Simulation summary

BaTiPb2O6 (F-43m) by DFT (PBEsol) => mean atomic volume 13.7 Å3/atom
Zr3Se (Cmcm), +4.5% uniaxial strain along [010] by DFT (PBEsol) => mean atomic volume 20.4 Å3/atom
monoclinic C5 Nb2 Ta2 (Cm, No. 8) by DFT (r2SCAN) => mean atomic volume 12.1 Å3/atom
rhombohedral C4 F6 (R-3m, No. 166) by DFT-LDA => mean atomic volume 12.1 Å3/atom
rhombohedral Nb2 O8 Sr3 (R-3m, No. 166) by SevenNet-0 (machine-learned potential) => mean atomic volume 16.4 Å3/atom
tetragonal Ni3 Pt1 Y4 (I4/mmm, No. 139) by DFT (r2SCAN) => mean atomic volume 19.7 Å3/atom
La3Rh2ZnGa2 (Ima2) by PET-OMat-S (machine-learned potential) => mean atomic volume 23.6 Å3/atom
triclinic Br1 Cl1 I1 Y1 (P-1, No. 2) by MACE-MPA-0+D3(BJ) (machine-learned potential) => mean atomic volume 30.6 Å3/atom
BaIrGa2 (Cmcm) by SevenNet-0 (machine-learned potential) (remark: doubtful: it relaxed to a cell whose proportions differ from the given one's by over 8%) => mean atomic volume 23.3 Å3/atom
Y2Ta2Rh3 (R-3m) by MACE-MPA-0 (machine-learned potential) => mean atomic volume 21.5 Å3/atom
rhombohedral Au8 F6 S1 (R-3, No. 148) by PET-MAD-S 1.6+D3(BJ) (machine-learned potential) => mean atomic volume 16.2 Å3/atom
cubic Ni2 O7 Y2 (Fd-3m, No. 227) by DFT (PBEsol) => mean atomic volume 10.6 Å3/atom
YGa3 (Pm-3m), -1% biaxial strain in the (001) plane by PET-MAD-S 1.6 (machine-learned potential) => mean atomic volume 19.0 Å3/atom
trigonal Al1 Ni4 Ti2 Zn1 (P-3m1, No. 164) by SevenNet-0 (machine-learned potential) => mean atomic volume 13.4 Å3/atom
Ba4TeSI2 (Cmmm) by DFT (r2SCAN) => mean atomic volume 39.9 Å3/atom
tetragonal C1 O2 (P42/mnm, No. 136) by MACE-MPA-0+D3(BJ) (machine-learned potential) (remark: doubtful: it relaxed to a cell whose proportions differ from the given one's by over 8%) => mean atomic volume 17.1 Å3/atom; vs observed: C1 O2 (Pa-3): volume = 14.82 Å³/atom (150 K, diffraction)
monoclinic B4 Ni1 Pd7 (Cm, No. 8), uniaxial strain ε = -0.8% along [001] by DFT (PBEsol) => mean atomic volume 12.1 Å3/atom
monoclinic Co1 Nb1 (P2/m, No. 10) by SCAN => mean atomic volume 13.8 Å3/atom
monoclinic Al1 Ga1 In1 S3 (Cm, No. 8) by PET-OMat-S+D3(BJ) (machine-learned potential) => mean atomic volume 22.9 Å3/atom
kesterite Cu2ZnSnSe4 (I-4), +1.5% biaxial strain in the (110) plane by DFT (r2SCAN) => mean atomic volume 23.5 Å3/atom; vs observed: unstrained Cu2ZnSnSe4 (I-42m): volume = 22.93 Å³/atom (diffraction)
hexagonal Li1 O2 Ta1 (P63/mmc, No. 194) by AM05 => mean atomic volume 9.4 Å3/atom
tetragonal La1 Sb1 (P4/mmm, No. 123) by DFT (PBEsol) => mean atomic volume 29.0 Å3/atom; vs observed: La1 Sb1 (Fm-3m): volume = 34.35 Å³/atom (diffraction)
monoclinic Bi1 Cs1 K1 La1 Te4 (P2/m, No. 10) by DFT (r2SCAN) => mean atomic volume 41.2 Å3/atom
cubic double perovskite Sr2WCdO6 by r2SCAN+D3(BJ) => mean atomic volume 13.8 Å3/atom